marcasite FeS2 (Pnnm), +1.5% biaxial strain in the (001) plane, other dimensions held
functional: PET-OMat-S (machine-learned potential)
energy relative to the unstrained cell: 6.616 meV/atom
mean in-plane stress, positive in tension: 4.887 GPa

Al2AsSb (P-4m2), -1.2% biaxial strain in the (001) plane
functional: r2SCAN meta-GGA
energy relative to the unstrained cell: 2.463 meV/atom
mean in-plane stress, positive in tension: -1.277 GPa

YSr2SbO6 (C2/m, monoclinic)
functional: DD-RSH-CAM+SOC
calculated band gap: 7.41 eV

Ga2InAsSb2 (Imm2)
functional: PET-MAD-S 1.6 (machine-learned potential)
shear modulus (Hill average): 28.41 GPa
Young's modulus (Hill average): 71.76 GPa
Poisson's ratio (Hill average): 0.263
Vickers hardness (empirical estimate): 4.290 GPa
longitudinal speed of sound in a polycrystal: 4.001 km/s
transverse speed of sound in a polycrystal: 2.269 km/s

Mg2Sb2Se3SI2 (Cm, monoclinic)
functional: DFT-LDA
hole mass (harmonic mean over directions): 0.635 m_e
energy of mixing from MgSbSe2I and MgSbS2I in the C2/m structure: -2.572 meV/atom

cesium silver gold iodide (Cs6Ag3AuI2) (I4mm, tetragonal)
functional: r2SCAN meta-GGA
formation energy: -0.63 eV/atom

barium lead lutetium oxide (BaPbLu4O8) (Amm2, orthorhombic)
functional: HSE06 hybrid DFT
calculated smallest direct gap: 4.221 eV

RbCsGeF4Br2 (I-4m2, tetragonal)
functional: DFT-LDA
volume: 24.2 Å³/atom

Sn2TaNbO7 (Cm)
functional: r2SCAN meta-GGA
volume: 14.1 Å³/atom

Sr-Ir-Ru compound Sr4IrRu (P4/mmm, tetragonal)
functional: DFT (PBEsol)
remark: doubtful: the cell and its end members may not have kept one structure
energy of mixing from Sr2Ir and Sr2Ru in the Fm-3m structure: -4.399 meV/atom

copper bismuth vanadium oxide (CuBi2VO6) (C2/m, monoclinic), keeping the CuBi2MnO6 lattice
functional: PET-OMat-S (machine-learned potential)
remark: without LO-TO splitting
highest zone-center phonon: 677 cm-1

lead platinum tungsten oxide (PbPtWO6) (P312, trigonal)
functional: PET-OMAD-S (machine-learned potential)
bulk modulus: 102 GPa

Sr2PtNi3 (R-3m)
functional: r2SCAN meta-GGA
formation energy: -0.22 eV/atom

titanium gallium oxide (Ti6GaO) (R-3, rhombohedral)
functional: HSE06 hybrid DFT
calculated band gap: 0.00 eV

barium strontium niobium oxide (Ba3SrNb2O9) (P-3m1, trigonal)
functional: r2SCAN meta-GGA
volume: 15.7 Å³/atom
experiment: Ba3SrNb2O9 (P63/mmc): volume = 16.33 Å³/atom (diffraction)

Ni-Pd-Ga-Al compound NiPdGaAl (F-43m, cubic)
functional: HSE12s
calculated band gap: 0.00 eV

Sc-Zn-Al compound Sc2ZnAl3 (R-3m, rhombohedral), under biaxial strain of +0.75% in the (0001) plane
functional: HSE06 hybrid DFT
density of states within about 0.2 eV of the Fermi level: 0.553 states/eV per atom
energy relative to the unstrained cell: 1.320 meV/atom
mean in-plane stress, positive in tension: 1.559 GPa

AlGaB2P4 (Pm, monoclinic), under biaxial strain of -0.8% in the (100) plane
functional: PBE0
lowest optical phonon at the zone centre (negative if imaginary): 93.34 cm⁻¹

barium zinc tungsten oxide (Ba2ZnWO6) (I4/mmm, tetragonal), keeping the Sr2ZnWO6 lattice
functional: r2SCAN meta-GGA
lowest optical phonon at the zone centre (negative if imaginary): 132.7 cm⁻¹
mean electronic relative permittivity: 4.635
long-wavelength refractive index (mean over directions): 2.153
birefringence (extraordinary less ordinary index): -0.002

chromium aluminum boride (Cr8Al3B) (P422, tetragonal)
functional: r2SCAN meta-GGA
density: 5.911 g/cm³
mean distance to the nearest neighbour: 2.246 Å
lattice constant a: 5.517 Å
lattice constant c: 4.685 Å
mean distance from the Cr site to its 6 nearest neighbours: 2.415 Å

Mn-Au compound MnAu5 (Cmmm, orthorhombic)
functional: DFT-LDA
density of states within about 0.2 eV of the Fermi level: 0.410 states/eV per atom
spin polarisation near the Fermi level: -29.22 %
largest spin moment on one atom: 3.911 μB

orthorhombic YLaO3 (Pnma, orthorhombic), P = 3 GPa
functional: DFT (PBEsol)
static dielectric constant: 40.0
experiment: YLaO3 (Pnma): static permittivity = 29 (film, La2O3 and Y2O3 combined 1:1)

molybdenum gallium carbide (Mo2Ga2C) (P63/mmc, hexagonal)
functional: HSE06 hybrid DFT
remark: doubtful: it includes the strain energy of another functional's geometry
formation energy: -0.18 eV/atom

palladium nickel indium antimonide (PdNi2InSb) (P3m1, trigonal)
functional: MACE-MPA-0 (machine-learned potential)
remark: without LO-TO splitting
highest zone-center phonon: 239 cm-1

AcCsTeSe (R3m, rhombohedral)
functional: r2SCAN+D4
remark: without LO-TO splitting
highest zone-center phonon: 133 cm-1

Hf-Ru-Co-Zn compound HfRuCoZn (F-43m, cubic)
functional: HSE06 hybrid DFT
remark: without LO-TO splitting
highest zone-center phonon: 202 cm-1

tantalum hafnium vanadium carbide (Ta2Hf3VC3) (P3m1, trigonal)
functional: BEEF-vdW
volume: 14.6 Å³/atom

Rh3Zn (P4/mmm)
functional: LDA (VWN)
density of states within about 0.2 eV of the Fermi level: 1.171 states/eV per atom

Ge13C (I-4m2), +2% biaxial strain in the (001) plane, other dimensions held
functional: r2SCAN+SOC
density of states within about 0.4 eV of the Fermi level: 0.083 states/eV per atom

tin silicide (SnSi7) (I-42m, tetragonal)
functional: r2SCAN meta-GGA
volume: 21.6 Å³/atom

magnesium lithium indium sulfide (Mg2LiInS4) (I-42m, tetragonal)
functional: MACE-MPA-0 (machine-learned potential)
lowest optical phonon at the zone centre (negative if imaginary): 104.2 cm⁻¹

tantalum zinc gallium silicide (TaZnGaSi) (I-4m2, tetragonal)
functional: DFT (PBEsol)
resistivity from phonons at 300 K (in the basal plane): 34.75 μΩ cm
resistivity from phonons at 300 K (along c): 37.39 μΩ cm
electron-phonon coupling constant λ: 0.575
electrons' mean free path at 300 K: 4.828 nm